DFT results

crystal; space group; case; theory; remark; result; measured
gamma-MoC; P-6m2; (11-20) surface, 7.3 Å film; DFT (PBEsol); -; density of states within about 0.2 eV of the Fermi energy 0.462 states/eV per atom; -
ZnCaF4; C2/c; neutral V_{Zn} center, 24 atoms per supercell, pure elements as reference; DFT (PBEsol); -; formation energy E_f 8.26 eV; -
spinel zinc indate; Fd-3m; neutral V_{In} center, 28 atoms per supercell, pure elements as reference; DFT-LDA; doubtful: it includes the strain energy of another functional's geometry; formation energy E_f 8.81 eV; -
layered lithium cobaltate; R-3m; -; PBE+U; -; atomic volume 8.3 Å3/atom; volume = 8.06 Å³/atom (diffraction)
In2Ga2SbP3; Cmm2; -; PBE+D3; -; heat of formation -0.22 eV per atom; -
rock salt indium(II) telluride; -; (001) surface plane, 15.7 Å thick layer; DFT (PBEsol); doubtful: it includes the strain energy of another functional's geometry; surface formation energy 0.34 J/m²; -
Bi3SbTe6; Cm; As_{Te} center (site 1 of 6), 1/18 substitution; PET-OMat-S+D3(BJ) (machine-learned potential); -; ΔE_sub 0.69 eV; -
K2RuMoO6; P4/mmm; -; DFT (PBEsol); -; density of states within about 0.4 eV of the Fermi energy 0.335 states/eV per atom; -
palladium monoselenide (PdSe); P63/mmc; -; DFT (PBEsol); doubtful: it includes the strain energy of another functional's geometry; heat of formation -0.28 eV per atom; -
Sn3Ge2Si; P3m1; P_{Ge} center (next to 4 Sn), doped with 25% phosphorus; DFT (PBE); -; "a-axis length 4.391 angstrom; c 10.47 angstrom; average bond length at the dopant site (4 nearest neighbors) 2.628 angstrom; volumetric strain based on volume per atom -0.049 %"; -
Pb4GeSeTe4; R3m; -; MS2; doubtful; me* 0.13 m0; -
ZrHfAl4C5; R3m; N_{C} center (site 4 of 5), 1/15 substitution; r2SCAN meta-GGA; -; "a-axis length 3.315 angstrom; c 40.84 angstrom; average bond length at the dopant site (5 nearest neighbors) 2.050 angstrom; volumetric strain based on volume per atom -0.933 %"; -